Computed values

Formula, Symmetry, Case, lab value, Functional, Remark, Top optical phonon [cm-1]
LaAu2Si2, "I4/mmm, tetragonal", -, -, hybrid DFT (HSE06), without LO-TO splitting, 418
Al2PAs, R3m, -, -, GFN1-xTB (tight binding), without LO-TO splitting, 393
InAl4P3As2, "I-4m2, tetragonal", -, -, DFT-LDA, without LO-TO splitting, 449
hcp Pt, -, -, -, DFT (r2SCAN), without LO-TO splitting, 173
In2Al4P3Sb3, "P3m1, trigonal", -, -, DFT (PBEsol), without LO-TO splitting, 431
CaZrCl6, Fm-3m, -, -, DFT (r2SCAN), without LO-TO splitting, 354
CsKRb2Mg4P4, "I4mm, tetragonal", +1% (100) biaxial strain, -, DFT (PBEsol), without LO-TO splitting, 330
YGe2, "P6/mmm, hexagonal", at the lattice parameters of YSi2, -, PET-OMat-S (machine-learned potential), without LO-TO splitting, 289
GaGeTe, C2/m, -, "GaGeTe (alpha, trigonal layered, R-3m): highest zone-centre phonon = 296 cm⁻¹ (300 K, Raman scattering)", BEEF-vdW, "doubtful: differences from other cells or methods may come from unequal k-meshes, smearings or other settings; without LO-TO splitting", 270
Sc4SbTe4, C2/m, -, -, PET-MAD-S 1.6 (machine-learned potential), without LO-TO splitting, 222
cubic BAs, "F-43m, cubic", "ε_[110] = +0.8%, uniaxial", "unstrained BAs (zinc blende, F-43m): highest zone-centre phonon = 698 cm⁻¹ (single crystal, 294 K, Raman spectroscopy)", GFN1-xTB (tight binding), without LO-TO splitting, 702
scheelite-type YVO4, -, -, highest zone-centre phonon = 828 cm⁻¹ (Raman scattering), DFT (r2SCAN), without LO-TO splitting, 847
T′-phase La2CuO4, -, "(100) plane strained biaxially by -2.25%, remaining dimensions unchanged", "unstrained La2CuO4 (Cmce): highest zone-centre phonon = 684 cm⁻¹ (10 K, infrared reflectance with Kramers-Kronig analysis)", hybrid DFT (HSE06), without LO-TO splitting, 525
Bi2Te5, "Fdd2, orthorhombic", -, -, DFT (PBEsol), without LO-TO splitting, 148
γ-WO3, -, "ε_[100] = -3%, uniaxial", -, DFT (PBEsol), without LO-TO splitting, 1060
HgIn4As4O, "R3m, rhombohedral", -, -, DFT (r2SCAN), without LO-TO splitting, 524